| Crystal | Symmetry | Case | Functional | Remark | Result | experimental value |
|---|---|---|---|---|---|---|
| famatinite-type Cu3AsSe4 | - | +1.5% axial strain along [001] at fixed cross-section | GGA-PBEsol | - | DOS near E_F (about ±0.2 eV) 0.348 states/eV per atom; total energy per atom referenced to zero strain 1.285 meV per atom; axial stress under uniaxial loading (tensile positive) 1.338 GPa | - |
| Ru2MoTi | P4/mmm, #123 | - | PBE+SOC | - | DOS near E_F (about ±0.2 eV) 0.755 states/eV per atom; mean Fermi velocity ⟨v_F⟩ 4.333 10⁵ m/s | - |
| WMoO5 | Amm2, #38 | - | GGA-PBEsol | - | DOS near E_F (about ±0.2 eV) 0.327 states/eV per atom | - |
| Ag | - | - | DFT-LDA | - | DOS near E_F (about ±0.2 eV) 0.270 states/eV per atom; mean Fermi velocity ⟨v_F⟩ 14.01 10⁵ m/s; Voigt–Reuss–Hill shear modulus 39.32 GPa; Young's modulus E in the Hill approximation 107.5 GPa; ν_H 0.367; longitudinal acoustic velocity (polycrystalline average) 4.128 km/s | shear modulus = 30.3 GPa (293 K, isotropic aggregate), Young's modulus = 78 GPa (approximate), Poisson's ratio = 0.37 (fcc), longitudinal speed of sound = 3.78 km/s |
| WVC2 | Pmm2, #25 | biaxially strained by -1.5% in the (001) plane | SCAN | - | DOS near E_F (about ±0.2 eV) 0.680 states/eV per atom; mean Fermi velocity ⟨v_F⟩ 3.119 10⁵ m/s | - |
| PdCu3InBi | P-6m2 | at 2 GPa | BLYP | doubtful | DOS near E_F (about ±0.2 eV) 0.312 states/eV per atom | - |
| Si3GeSn2 | Imm2 | +3% uniaxial strain along [010], other dimensions held | PW91+SOC | - | DOS near E_F (about ±0.2 eV) 0.111 states/eV per atom | - |
| L11 PdPt | - | -3% biaxial strain parallel to (0001), zero out-of-plane strain | MS2 | - | DOS near E_F (about ±0.2 eV) 1.543 states/eV per atom; mean Fermi velocity ⟨v_F⟩ 3.949 10⁵ m/s; total energy per atom referenced to zero strain 53.17 meV per atom; average in-plane normal stress (+ tensile, − compressive) -21.17 GPa | - |
| ReWTe4 | P-6m2, #187 | at 4 GPa | GGA-PBE | - | DOS near E_F (about ±0.2 eV) 0.568 states/eV per atom; spin polarisation in the vicinity of the Fermi level 27.08 %; highest spin magnetic moment among all atomic sites 0.484 μ_B | - |
| SnIn2La | P4/mmm, #123 | - | r²SCAN | - | DOS near E_F (about ±0.2 eV) 0.501 states/eV per atom; Voigt–Reuss–Hill shear modulus 27.42 GPa; Young's modulus E in the Hill approximation 70.76 GPa; C11 90.00 GPa; C12 46.15 GPa; C13 37.98 GPa | - |
| B2 ScMg | Pm-3m | - | DFT-LDA | - | DOS near E_F (about ±0.2 eV) 1.252 states/eV per atom; mean Fermi velocity ⟨v_F⟩ 3.070 10⁵ m/s | - |
| PdIrMn6 | P-6m2, #187 | uniaxial strain ε = +0.8% along [0001] | GGA-PBE | - | DOS near E_F (about ±0.2 eV) 0.792 states/eV per atom; total energy per atom referenced to zero strain 1.143 meV per atom; axial stress under uniaxial loading (tensile positive) 3.598 GPa | - |
| Nb2Sc2CN3 | R-3m, #166 | biaxially strained by -3% in the (0001) plane | GGA-PBEsol | - | DOS near E_F (about ±0.2 eV) 0.387 states/eV per atom; total energy per atom referenced to zero strain 32.99 meV per atom; average in-plane normal stress (+ tensile, − compressive) -15.79 GPa | - |
| Ni | - | - | SCAN | - | DOS near E_F (about ±0.2 eV) 1.123 states/eV per atom; mean Fermi velocity ⟨v_F⟩ 3.811 10⁵ m/s; spin polarisation in the vicinity of the Fermi level -75.45 %; highest spin magnetic moment among all atomic sites 0.845 μ_B | ordered moment = 0.6 μB (for Ni, reduced to saturation at 0 K) |
| LaMnZn2 | P4/mmm | - | GGA-PBE | - | DOS near E_F (about ±0.2 eV) 0.768 states/eV per atom; spin polarisation in the vicinity of the Fermi level -9.15 %; highest spin magnetic moment among all atomic sites 3.349 μ_B | - |
| PdAuSn8 | C222 | - | LAK | - | DOS near E_F (about ±0.2 eV) 0.315 states/eV per atom | - |
| L12 GaNi3 | - | lattice parameters set to Ni3Si values | DFT-LDA | - | DOS near E_F (about ±0.2 eV) 1.058 states/eV per atom; mean Fermi velocity ⟨v_F⟩ 2.204 10⁵ m/s; spin polarisation in the vicinity of the Fermi level -24.43 %; highest spin magnetic moment among all atomic sites 0.201 μ_B | - |
| MoNbO5 | Amm2, #38 | -2.25% biaxial strain parallel to (001), zero out-of-plane strain | GGA-PBE | - | DOS near E_F (about ±0.2 eV) 0.313 states/eV per atom; spin polarisation in the vicinity of the Fermi level -4.18 % | - |
| HfTiNb2N4 | Pmm2 | +1.5% biaxial strain in the (001) plane | AM05 | - | DOS near E_F (about ±0.2 eV) 0.429 states/eV per atom | - |
| CdCuO2 | P3m1, #156 | - | GGA-PBEsol | - | DOS near E_F (about ±0.2 eV) 0.736 states/eV per atom; mean Fermi velocity ⟨v_F⟩ 1.885 10⁵ m/s | - |
| Ag7Ni | Cmmm, #65 | - | GGA-PBE | - | DOS near E_F (about ±0.2 eV) 0.380 states/eV per atom | - |
| NbSSe | - | two-dimensional (2D) nanosheet, +2% in-plane biaxial strain | PW91 | - | DOS near E_F (about ±0.2 eV) 1.010 states/eV per atom; total energy per atom referenced to zero strain 10.33 meV per atom; avg. in-plane σ_2D (tension > 0) 2.356 N/m | - |
| SbBN2 | P-6m2, #187 | lattice parameters set to AlBN2 values | rVV10 | - | DOS near E_F (about ±0.2 eV) 0.319 states/eV per atom | - |
| Ni3Pt3Fe2 | P-4m2, #115 | - | r²SCAN | - | DOS near E_F (about ±0.2 eV) 0.600 states/eV per atom; spin polarisation in the vicinity of the Fermi level -48.69 %; highest spin magnetic moment among all atomic sites 3.403 μ_B | - |
| WNbSe4 | Cm, #8 | - | SCAN | - | DOS near E_F (about ±0.2 eV) 0.460 states/eV per atom | - |
| L10 FePt | P4/mmm | - | GGA-PBEsol | - | DOS near E_F (about ±0.2 eV) 0.642 states/eV per atom; mean Fermi velocity ⟨v_F⟩ 5.193 10⁵ m/s; spin polarisation in the vicinity of the Fermi level -35.39 %; highest spin magnetic moment among all atomic sites 2.836 μ_B | ordered moment = 2.8 μB (for Fe, by neutron diffraction, on a bulk sample) |
| Mo2NbHf2C5 | I4/mmm, #139 | - | r²SCAN | - | DOS near E_F (about ±0.2 eV) 0.375 states/eV per atom | - |
| Ni3Pt | R-3m | - | DFT-LDA | - | DOS near E_F (about ±0.2 eV) 1.767 states/eV per atom; mean Fermi velocity ⟨v_F⟩ 2.476 10⁵ m/s; spin polarisation in the vicinity of the Fermi level -75.16 %; highest spin magnetic moment among all atomic sites 0.666 μ_B | - |
| In3Ag7 | P3m1, #156 | biaxially strained by -1.5% in the (0001) plane | PBE+D3(BJ) | - | DOS near E_F (about ±0.2 eV) 0.324 states/eV per atom; average in-plane normal stress (+ tensile, − compressive) -2.274 GPa | - |
| Pb2HgSn2Te5 | P4mm | - | DFT-LDA | doubtful: the k-mesh, or the interpolation on it, may be too coarse | DOS near E_F (about ±0.2 eV) 0.327 states/eV per atom | - |
| Mo2As2O | R-3m | +3% uniaxial strain along [0001], other dimensions held | GGA-PBEsol | - | DOS near E_F (about ±0.2 eV) 0.749 states/eV per atom; total energy per atom referenced to zero strain 8.924 meV per atom; axial stress under uniaxial loading (tensile positive) 4.660 GPa | - |
| 1T-PtSe2 | P-3m1, #164 | biaxially strained by +1.5% in the (0001) plane | LDA (VWN) | - | DOS near E_F (about ±0.2 eV) 0.257 states/eV per atom | - |